Simulation summary

crystal	space group	system	theory	remark	result	expt.
CaPtSiGe2	I4mm	+1.2% biaxial strain in the (110) plane	HISS	-	average DOS within approximately ±0.2 eV of the Fermi level 0.238 states/eV per atom; total energy per atom referenced to zero strain 2.822 meV atom⁻¹; mean in-plane normal stress in the tension-positive convention 2.012 GPa	-
TiMg	P4/nmm	-	PBEsol	doubtful	⟨vF⟩ 3.045 10⁵ m/s	-
CaZrGe2O7	C2	-	DSH	-	theoretical electronic band gap 7.75 eV	-
Ca3SeC3	Cmmm	+0.5% uniaxial strain along [010]	vdW-DF-C09	without LO-TO splitting	top zone-centre optical mode 1667 cm^-1	-
CdMnTe2	Pmm2	-	PBEsol	not the ground state; doubtful: the gap is so narrow that the bands may be crossed or inverted	theoretical electronic band gap 0.03 eV	CdMnTe2 (alloy, F-43m): band gap = 2.1 eV (293 K, optical absorption edge)
Sr4Mg4Si3Ge	Pm	-	HSE06	-	conduction-band effective mass 0.39 m0	-
HfLuB4	Pmmm	-	PBEsol	-	enthalpy of formation -0.93 eV atom⁻¹	-
NaLi2VS2Se2	Cmm2	-	PBEsol	-	conduction-band effective mass 1.93 m0	-
SrRh2SiAs	I4mm	-	r2SCAN	-	V/N 18.5 Å³/atom	-
SrCoF6	R-3m	+0.75% uniaxial strain along [1-100]	PBEsol	-	magnetic moment 0.12 Bohr magnetons per atom	-
VAgAl2	P4/mmm	-	HSE06	doubtful	⟨vF⟩ 4.685 10⁵ m/s	-
HfRh2Fe	P4/mmm	-	HSE12	not the ground state; doubtful: the cell isn't fully relaxed	magnetic moment 0.99 Bohr magnetons per atom	-
ZrTiZn	P4/nmm	-	MACE-MPA-0 (machine-learned potential)	-	elastic stiffness coefficient c44 67.25 GPa; Poisson's ratio from the Hill-averaged bulk and shear moduli 0.342; longitudinal wave velocity of the polycrystalline aggregate 4.664 km/s; S-wave velocity of the polycrystalline material 2.284 km/s; θD from elastic constants 290.1 K	-
Ag5Sn	R32	+3.6% biaxial strain in the (10-10) plane, other dimensions held	PET-OMAD-S (machine-learned potential)	-	total energy per atom referenced to zero strain 25.88 meV atom⁻¹; mean in-plane normal stress in the tension-positive convention 5.962 GPa	-
Na2Mg2PSb	P4mm	-	BLYP	-	enthalpy of formation -0.66 eV atom⁻¹	-
FrAu3SeS	Cm	-	PBEsol	-	highest phonon frequency at q = 0 for the cell used in the calculation 335.7 cm^-1; alloy formation enthalpy from the P-3m1 parent compounds FrAu3Se2 and FrAu3S2 2.64 meV atom⁻¹	-
YScGa2N4	P4mm	-	LC-ωPBE	without LO-TO splitting	top zone-centre optical mode 864 cm^-1	-
Na2ThBr6	P-31m	-	rVV10	doubtful	conduction-band effective mass 8.98 m0	-
Mg2PN3	Cmc21	+1% uniaxial strain along [001]	r²SCAN+D3(BJ)	without LO-TO splitting	top zone-centre optical mode 1013 cm^-1	-
K2CdGeS4	I-4	on the lattice of K2CdGeSe4	HSE06	-	theoretical electronic band gap 3.01 eV	-
Pd4S (tetrapalladium sulfide)	P-421c	+3.6% uniaxial strain along [100], other dimensions held	mBEEF	-	average DOS within approximately ±0.2 eV of the Fermi level 0.543 states/eV per atom	-
K4Cu4SeS3	Imm2	-	DD-RSH-CAM	-	theoretical Eg^dir 2.074 eV	-
cubic CaZrO3	Pm-3m	-	optB88-vdW	-	V/N 14.1 Å³/atom	volume = 12.99 Å³/atom (diffraction)
CuInSn	R-3m	-	PBEsol	-	enthalpy of formation -0.03 eV atom⁻¹	-